Within MACE-MPA-0+D3(BJ) (machine-learned potential), ordered CaS0.8Se0.2 (space group C2/m, no. 12) is found to have a volume of 23 Å^3/atom. Within BEEF-vdW, Ta-site Sn in CuAl2-type Ta2Ni (substitution level 1/16) is found to have a DOS within ~0.4 eV of E_F of 0.909 states/eV per atom. MgAg5Ga6(010) (space group C2/m, no. 12) (film 4.4 angstroms in thickness) was studied in LDA (remark: doubtful: it includes the strain energy of another functional's geometry), where its γ_surf equals 1.1 J/m2. Within PBEsol, a neutral Ag-on-Se antisite in Ba2Ag2SeTeF2 (space group P4mm) (32-atom cell) (remark: doubtful) is found to have a total spin magnetic moment of the cell of 1 μ_B. SrIr2Ge2 (space group I4/mmm) was studied in r2SCAN-L, where its DOS within ~0.2 eV of E_F equals 0.249 states/eV per atom. Within r²SCAN, a neutral Y vacancy in YRuRh2C (space group P4/mmm, no. 123) (cell size N_atoms = 30) (remark: doubtful: the average over energy may be far from the value at the Fermi level itself, and can even change the other way) is found to have a DOS within ~0.4 eV of E_F of 0.643 states/eV per atom. Experiment gives PtSe2 (1T, P-3m1) an optical gap of 0.75 eV (few layers, 2 layers, 300 K, spectroscopic ellipsometry). Within r²SCAN, a sheet of 1T-PtSe2 (1-layer slab) is found to have a calculated energy gap of 1.5 eV. stannite Cu2CdSnSe4 (space group I-42m) was studied in HSE06, where its calculated electronic gap between occupied and empty levels equals 0.695 eV. ordered BaSn0.75Ge2.25 (space group Cm, no. 8) was studied in PBEsol, where its volume equals 25 Å^3/atom. A neutral W vacancy (site 1 of 3) in ordered W0.75Mo0.25 (space group I4/mmm, no. 139) (32-atom cell, W-rich growth conditions) was studied in PET-MAD-S 1.6 (machine-learned potential), where its E_form equals 3.1 eV. Within optPBE-vdW, the (10-10) surface of BaPdAg2In4 (space group R-3m) (6.7 Å film) (remark: doubtful: it includes the strain energy of another functional's geometry) is found to have a γ_surf of 0.7 J/m2. Within r²SCAN, a neutral Ta vacancy (site 1 of 2) in ordered Ta0.75Nb0.25W (space group Pmmm, no. 47) (cell size N_atoms = 32) is found to have a mean outward displacement of first-shell atoms from the defect site of -0.069 Å and a largest host-atom relaxation distance of 0.072 Å. A neutral La vacancy (next to 3 Al and 4 Si) in La2AlSi (space group Amm2) (48-atom cell, from the pure elements) was studied in LDA (remark: doubtful: it includes the strain energy of another functional's geometry), where its E_form equals 3.3 eV. S-site Te (site 2 of 8) in ordered AgCd0.5Zn1.5GaS4 (space group P1, no. 1) (substitution level 1/16) was studied in LDA (remark: doubtful: it includes the strain energy of another functional's geometry), where its ΔE_sub equals 1.2 eV. Cu-site Pb in CuCdAlTe3 (space group Cm, no. 8) (substitution level 1/6) was studied in LDA, where its calculated maximum bandgap in the neighbourhood of the Fermi energy equals 0.456 eV and its calculated electronic gap between occupied and empty levels equals 0.000 eV. Within MVS, Si3CGe2 (space group Cm, no. 8) is found to have a DOS within ~0.4 eV of E_F of 0.026 states/eV per atom. Ag2S3(010) (space group Fdd2, no. 43) (film 12.3 angstroms in thickness) was studied in LDA, where its ionization potential (IP) equals 5.5 eV. The (001) surface of Mo2As3 (space group P21/m) (8.6 Å film) was studied in r2SCAN+rVV10, where its DOS within ~0.2 eV of E_F equals 0.693 states/eV per atom. ZrTa2N(100) (space group P4/nmm, no. 129) (film 8.2 angstroms in thickness) was studied in r²SCAN, where its E_vac − E_F equals 3.5 eV. Within HSE06, Sr3NiPbO6 (space group R-3c, no. 167) is found to have a lattice parameter along the a axis of 9.703 Å and a unit-cell edge length c of 11.32 Å. The (110) surface of Ti3FeN (space group Cmcm) (5.7 Å film) was studied in r2SCAN+rVV10, where its γ_surf equals 2.6 J/m2. Within HSE06, a neutral Cu interstitial in Ba3Hf2MnO9 (space group P-3m1) (30-atom cell) (remark: doubtful) is found to have a calculated maximum bandgap in the neighbourhood of the Fermi energy of 1.970 eV. Ir8Al7Co (space group Cmmm, no. 65) (intermediate pair) was studied in PBEsol (remark: doubtful), where its defect pairing energy (negative when pairing is favourable) equals 0.127 eV. Within HSE12s, Sc2Te3(010) (space group P2_1/m, no. 11) (film 4.1 angstroms in thickness) is found to have an ionization potential (IP) of 6.1 eV.